Calculated properties

formula; space group; system; functional; remark; result; observed
InAl2P2As; Imm2; -; PET-MAD-S 1.6 (machine-learned potential); without LO-TO splitting; highest Γ-point phonon frequency 414 cm⁻¹; -
Mg3SeTe2; I-4m2; -; DFT-PBEsol; -; "softest optical mode frequency at q = 0 (negative if unstable) 45.79 cm⁻¹; ⟨ε∞⟩ 5.397; polarization-averaged long-wavelength refractive index 2.323; linear birefringence (e-ray index minus o-ray index) 0.004"; -
AuCuSn2; P-3m1; -; PET-OMAD-S (machine-learned potential); -; average volume per atom 20.3 Å³ per atom; -
NaBiNH; R3m; -; rev-vdW-DF2; -; average volume per atom 15.8 Å³ per atom; -
wurtzite MgTe; P63mc; -; SCAN; -; average volume per atom 33.6 Å³ per atom; volume = 32.42 Å³/atom (diffraction)
Zr2WMoN4; Cm; -; DFT-r2SCAN; -; "lattice parameter along the a axis 12.71 Å; b lattice parameter 2.991 Å; lattice constant c 5.114 Å; calculated density 9.649 g/cm3; average nearest-neighbour interatomic distance 2.205 Å; ∠(a, c) of the conventional cell 113.4 degrees"; -
ZrS2; -; sheet, -0.75% uniaxial strain along a shortest lattice vector; WC; -; "total energy per atom referenced to zero strain 0.524 meV per atom; in-plane uniaxial stress (+ tensile, − compressive) -0.593 N/m"; -
MgB2ZrO6; R-3; -; DFT (LDA); -; average volume per atom 9.7 Å³ per atom; -
SbBN2; Cm; -; rVV10; doubtful: the result may have an error that comes from the set-up or the analysis; mean distance between the Sb site and its first-shell neighbors 2.208 Å; -
L12 FeCu3; -; -; optB88-vdW; not the ground state; softest optical mode frequency at q = 0 (negative if unstable) 149.3 cm⁻¹; -
Mo2S3Se; -; sheet, on the lattice of Ge2S3Se; DFT-r2SCAN; -; near-Fermi-level density of states (DOS, window half-width ≈ 0.2 eV) 0.400 states/eV per atom; -
gamma-TiCu; P4/nmm; at 4 GPa; DFT-PBE; -; average volume per atom 14.1 Å³ per atom; TiCu (P4/nmm) at ambient pressure: volume = 14.22 Å³/atom (diffraction)
vanadium niobium oxide VNbO4; Cmmm; -4.5% axial strain in the [100] direction; BLYP; -; "near-Fermi-level density of states (DOS, window half-width ≈ 0.2 eV) 0.655 states/eV per atom; spin polarization near EF 85.50 %; maximum site-projected spin moment 1.571 μ_B"; -
strontium magnesium rhenium oxide Sr2MgReO6; Fm-3m; -; BLYP; doubtful: the smearing may have much effect on the result; "near-Fermi-level density of states (DOS, window half-width ≈ 0.2 eV) 0.422 states/eV per atom; spin polarization near EF 55.13 %; maximum site-projected spin moment 0.344 μ_B"; -
TiMo; C2/m; -; DFT-PBEsol; -; "near-Fermi-level density of states (DOS, window half-width ≈ 0.2 eV) 1.166 states/eV per atom; mean magnitude of the group velocity on the Fermi surface 3.553 10⁵ m/s"; -
potassium lead tin bromide K2PbSnBr6; P4/mmm; at a pressure of 1 GPa; PET-OMAD-S (machine-learned potential); -; average volume per atom 37.3 Å³ per atom; -